First-principles data

When Zr₂N₂Po (space group P2₁/m) is calculated with r2SCAN+rVV10, the V/N is 18.9 Å^3/atom.
We ran HSE06, as a correction to r2SCAN+rVV10 on a (010)-oriented surface of TiSnF₈ (space group Cmmm) and found that its ionisation potential at the HSE06 level is 12.32 eV and its HSE06 electron affinity is 6.37 eV.
We ran r²SCAN on a (010)-oriented surface of Sr₂CaNiCu₂ (space group Cmcm) (spin-unpolarized) and found that its work function φ is 2.25 eV.
When Ta₂WC₂ (space group Pnma) is calculated with r²SCAN, the calculated E_g is 0.00 eV.
We ran r²SCAN on chalcopyrite CuAlTe₂ and found that its r2SCAN electronic dielectric constant is 8.58.
When Bi₃Al₅O₁₂ (space group Ia-3d) is calculated with HSE06, the V/N is 11.5 Å^3/atom.
We ran HSE06 on V₂O₅ (space group C2) and found that its calculated E_g is 2.41 eV. In experiments on V2O5 (Pmmn), the optical gap is 2.31 eV (powder, diffuse reflectance).
We ran r2SCAN+D4 on YC7 (space group C2/m) and found that its shear modulus is 95 GPa and its modulus of elasticity is 236 GPa.
When CaPbMgTe3 (space group P3m1) is calculated with HSE06, the calculated E_g is 1.60 eV.
We ran r²SCAN on TlPb3HfNb3O13 (space group R3) and found that its bulk modulus K is 101 GPa.
When a (001)-oriented surface of Ni₂PtGa₃ (space group Cmmm) (spin-unpolarized) is calculated with r²SCAN, the surface formation energy is 1.38 J/m².
We ran r2SCAN+rVV10 on NiCuIn3 (space group P3m1) and found that its V/N is 18.0 Å^3/atom.